Computed values

[HSE06] Mg2Zn8Se2Te5S3 (Pm): CBM effective mass = 0.17 m₀
[r²SCAN] VCo (Pm3̄m): a-axis length = 2.889 angstrom, mass per unit volume = 7.567 g/cm3, mean nearest-neighbour (NN) spacing = 2.502 angstrom, shortest interatomic distance d_min = 2.502 angstrom
[HSE12s] NaCNS (Pnma): calculated electronic band gap = 5.4 eV
[HISS] Ru4Bi7Pb (Cm): calculated electronic band gap = 0.0 eV
[r²SCAN] ReSr₃O₆ (I4/m): total magnetic moment per atom = 0.1 Bohr magnetons per atom
[SCAN] Cd₃MgTeSe₃ (R3m): E_f = -0.8 eV atom⁻¹
[LDA] ordered Sc₂Te₁.₇₅Se₁.₂₅ (P1) (remark: doubtful: it includes the strain energy of another functional's geometry): E_f = -1.4 eV atom⁻¹
[r²SCAN] AlIn₂N₂P (Pm): a-axis length = 6.232 angstrom, lattice parameter b = 3.567 angstrom, unit cell dimension c = 8.910 angstrom
[optB88-vdW] Sn₃Cu₂Au (R3̄): N(E) within ~0.4 eV of EF = 0.330 states/eV per atom
[SOGGA] MoV₃ (Immm), (010)-oriented surface, 12.8 Å thin film (remark: doubtful: it includes the strain energy of another functional's geometry): surface energy = 3.0 J m-2
[LDA] Ga₂Sc₂GeO₈ (C2/m), neutral Ge_Ga center, relative to the pure elements, supercell of 26 atoms (remark: doubtful: it includes the strain energy of another functional's geometry): defect formation energy = 2.4 eV
[r2SCAN+D3(BJ)] Ta3NbSe8 (R3m): mass per unit volume = 7.922 g/cm3, mean nearest-neighbour (NN) spacing = 2.588 angstrom, a-axis length = 6.913 angstrom, unit cell dimension c = 19.26 angstrom, Ta–neighbour distance averaged over the 6 closest atoms = 2.594 angstrom, Nb–neighbour distance averaged over the 6 closest atoms = 2.600 angstrom
[TM] Bi₂Sb₄S₂Te₇ (P3m1), neutral V_Te center (site 3 of 7), relative to the pure elements, supercell of 45 atoms (remark: doubtful: it includes the strain energy of another functional's geometry): defect formation energy = 1.4 eV
[GGA-PBEsol] LaFe2Si (R3m), (11-20) surface, 7.8 Å film: mean nearest-neighbour (NN) spacing = 2.444 angstrom, film thickness (nucleus to nucleus) = 5.989 angstrom, shortest interatomic distance d_min = 2.219 angstrom
[r²SCAN] YO2 (C2/m), (010) surface, 9.3 Å film: ionization energy = 4.2 eV
[r²SCAN] YLaS₂ (R3̄m), (112̄0)-oriented surface, 7.9 Å thin film: N(E) within ~0.2 eV of EF = 0.584 states/eV per atom
[HSE06] Mn₂YGeSi, (100) film, film thickness ~8 Å (remark: doubtful): workfunction = 4.2 eV
[HSE06] InPtMg, (110) film, approx. thickness 11 Å, Cd instead of the outermost In: calculated electronic band gap = 0.0 eV
[r²SCAN] La₂OSe₂ (Cmc2₁), (110)-oriented surface, 16.1 Å thin film: CBM depth below vacuum = 3.3 eV
[r2SCAN+D3(BJ)] Sb₂SnTe₅ (P1): CBM effective mass = 0.46 m₀
[r²SCAN] Al₅Cu₂Ni₂Ru (P4/mmm), (110)-oriented surface, 8.4 Å thin film: mean nearest-neighbour (NN) spacing = 2.476 angstrom, film thickness (nucleus to nucleus) = 6.453 angstrom, shortest interatomic distance d_min = 2.361 angstrom
[r2SCAN+SOC] D022 TiAl3 (I4/mmm), Bi substituting for Al (site 2 of 2), 1 in 27: substitution energy = 1.6 eV
[rVV10] Cu₄PdNb (F4̄3m), neutral Cu_Pd center, 24-site supercell: N(E) within ~0.4 eV of EF = 0.552 states/eV per atom
[r²SCAN] Sn₂Pb₄Te₃Se₃ (C2/m): E_f = -0.5 eV atom⁻¹
[GGA-PBEsol] Ti8Ni2CuAg (I4/mmm): vL (polycrystal) = 5.954 km s⁻¹, isotropic aggregate VS = 3.075 km s⁻¹, elastic Debye temperature θD = 416.0 K
[PBEsol+DMFT] FeNi₃ (P4/mmm): calculated electronic band gap = 0.0 eV
[HSE06] hafnium germanate (P2₁2₁2): mean atomic volume = 11 Å^3/atom; vs experiment: HfGeO4 (I41/a): volume 10.34 Å³/atom (diffraction)
[LDA] HfSTe (Pm): N(E) within ~0.4 eV of EF = 0.178 states/eV per atom
[r2SCAN+D3(BJ)] Y2ScGaN (P4/mmm), neutral Ga-on-Sc antisite, 30-atom cell: N(E) within ~0.4 eV of EF = 0.426 states/eV per atom
[r²SCAN] CaSn2S3 (I4/mmm), Al substituting for Sn, 1 in 10: a-axis length = 4.073 angstrom, unit cell dimension c = 17.36 angstrom, mean distance between the dopant and its 6 nearest neighbours = 2.579 angstrom, relative change in volume per atom = -0.963 %
[r2SCAN+rVV10] La2ZnTiO6 (P21/c): calculated largest energy gap near the Fermi level = 3.342 eV, calculated electronic gap between occupied and empty levels = 3.342 eV; vs experiment: band gap 3.9 eV (powder, diffuse reflectance)
[rMGGAC] RhZrMg₂ (F4̄3m), neutral V_Mg center (next to 4 Mg and 4 Zr), 32-site supercell: N(E) within ~0.4 eV of EF = 0.661 states/eV per atom